DFT results

Crystal & Space group & Case & Method & Remark & Result & measured \\
\hline
La2Ni2AsP & P-6m2 & - & PET-OMat-S (machine-learned potential) & - & isotropic shear modulus μ (Hill approximation) 42.16 GPa; Hill-averaged Young's modulus 111.0 GPa; elastic stiffness coefficient c11 166.9 GPa; elastic stiffness coefficient c12 80.32 GPa; elastic stiffness coefficient c13 72.73 GPa; elastic stiffness coefficient c33 131.3 GPa & - \\
Pt6AuSn & P4/mmm & Ga substituting for Au, 1 in 4 & r2SCAN & - & DOS near EF (about ±0.4 eV) 0.805 states/eV per atom & - \\
Mn3Si & Fm-3m & Cd substituting for Mn (next to 4 Mn and 4 Si), 1 in 24 & PBEsol+DMFT & - & long-time d-shell moment in the paramagnet (maximum over sites) 2.295 Bohr magnetons; largest equal-time local magnetic moment of any d shell 2.744 Bohr magnetons & - \\
BaSrTiNbO6 & F-43m & K-for-Sr substitution, 1-in-4 replacement & r2SCAN & doubtful: the k-mesh, or the interpolation on it, may be too coarse & DOS near EF (about ±0.4 eV) 0.179 states/eV per atom & - \\
HfPt6Ga & P4/mmm & neutral Ga-on-Pt antisite (next to 4 Hf and 8 Pt), 32-atom cell, from the pure elements & r²SCAN+SOC & doubtful: it includes the strain energy of another functional's geometry & E_f 0.2 eV & - \\
Sc6ZrS8 & Fm-3m & neutral Sc-site vacancy, 30-atom cell, μi = μi(pure element) & PET-OMAD-S (machine-learned potential) & - & E_f 2.3 eV & - \\
BeO & Pm-3n & neutral O vacancy, 48-atom cell, O-rich & MACE-MPA-0 (machine-learned potential) & - & E_f 8.0 eV & - \\
zirconium disulfide & R-3m & 2D sheet, 1 ML & vdW-DF3-opt1 & - & energy of cleavage 0.3 J/m² & - \\
Al6AsSb5 & C2 & (100)-oriented surface, 19.3 Å thick & HSE06 & - & surface energy γ 0.6 J/m² & - \\
Ti3ZnN & P6_3/mmc & neutral Ti-site vacancy, 30-atom cell, μi = μi(pure element) & PBEsol & - & E_f 3.4 eV & - \\
KLi2ScSb2 & C2/m & - & PBEsol & - & a 7.948 Å; unit-cell edge length b 4.592 Å; c 8.256 Å; crystal density 3.763 g/cc; average nearest-neighbour interatomic distance 2.886 Å; average distance between Sc and its 12 nearest neighbours 3.061 Å & - \\
PdAuIn2 & Fm-3m & (110)-oriented surface, 11.7 Å thick & WC & doubtful: it includes the strain energy of another functional's geometry & surface energy γ 0.7 J/m² & - \\
RhPt3Al4 & R3 & Ir-for-Pt substitution, 1-in-12 replacement & r2SCAN & - & substitution energy E_sub 0.5 eV & - \\
SnSSe & P6_3mc & 2D sheet, layer count 3 & LDA & doubtful & VBM depth below vacuum 6.6 eV & - \\
LaAu5 & P6/mmm & - & r2SCAN & - & DOS near EF (about ±0.4 eV) 0.527 states/eV per atom & - \\
L10 TaIr & - & (110)-oriented surface, 4.0 Å thick & mBEEF & doubtful: it includes the strain energy of another functional's geometry & surface energy γ 3.0 J/m² & - \\
Ca2RhPt3 & R-3m & neutral C interstitial, 24-atom cell & r2SCAN & - & largest host-atom relaxation distance 0.419 Å & - \\
Ti4BiN2S & P-6m2 & - & r2SCAN & - & a 3.248 Å; c 12.04 Å & - \\
VMnRuCo & F-43m & W substituting for Mn, 1 in 8 & PBEsol & - & substitution energy E_sub 0.5 eV & - \\
Co2NiGa3 & P-3m1 & - & r2SCAN & doubtful & E_form -0.3 eV per atom & - \\
lithium hydroxide & Ama2 & - & AM05 & - & average volume per atom 8 Å^3/atom & LiOH (P4/nmm): volume = 9.08 Å³/atom (diffraction) \\
copper metasilicate & Pmma & Pd-for-Cu substitution, 1-in-6 replacement & rVV10 & not the ground state & calculated energy separation between the highest filled and lowest empty states 0.579 eV & - \\
CrIr2Pd & R-3m & (11-20) surface, 5.4 Å film & PBEsol & - & surface energy γ 2.9 J/m² & - \\
NbW2Mo3 & Cmmm & (010) surface, 9.5 Å film & r2SCAN & - & vacuum work function 3.9 eV & - \\